DFT results

Ag3Al6Au5 in Amm2, external pressure of 7.5 GPa | SevenNet-l3i5 (machine-learned potential) | average volume per atom 15.9 Å3/atom
MgCd5S4Te2 in P3m1 | MACE-MPA-0 (machine-learned potential) | average volume per atom 29.4 Å3/atom
C6H4BrNO in P2_1 | HSE06+D3 | average volume per atom 12.7 Å3/atom; vs observed: volume = 11.84 Å³/atom (100 K, diffraction)
Ni3AgCuGa3 in Pmm2, +0.75% biaxial strain in the (100) plane | r²SCAN | average volume per atom 13.1 Å3/atom
CoCr2NiRh2 in Pm | PET-OMat-S (machine-learned potential) | average volume per atom 12.1 Å3/atom
AgVF6 in R-3 | LAK | average volume per atom 13.4 Å3/atom
La2Zr2O7 in Fd-3m, +1% biaxial strain in the (001) plane | r²SCAN | average volume per atom 14.5 Å3/atom; vs observed: unstrained La2Zr2O7 (Fd-3m): volume = 14.26 Å³/atom (diffraction)
NiPdPt10 in Cm | r²SCAN (remark: doubtful) | average volume per atom 15.2 Å3/atom
AlN3Ti4 in P6_3/mmc | r²SCAN | average volume per atom 11.3 Å3/atom; vs observed: volume = 11.33 Å³/atom (diffraction)
F6SbTl3 in R3 | GGA-PBEsol | average volume per atom 19.7 Å3/atom
ZrMoSi2C4 in P3m1, P3m1 order with 10% unlike pairs | r²SCAN+D3(BJ)-ATM | average volume per atom 12.3 Å3/atom
Sr2Ag2MgO2Se2 in I4/mmm | PET-OMat-S (machine-learned potential) | average volume per atom 18.9 Å3/atom
NpIr2Si2 in P4/nmm, +1.5% uniaxial strain along [001] | GGA-PBEsol (remark: not the ground state) | average volume per atom 16.4 Å3/atom
BiCu2Ni6SbSn4 in P1 | GGA-PBEsol | average volume per atom 16.7 Å3/atom
SbSc4Te3 in P2/c | MACE-MPA-0 (machine-learned potential) | average volume per atom 25.8 Å3/atom
VFePdNi in P2/m | GGA-PBEsol | average volume per atom 12.3 Å3/atom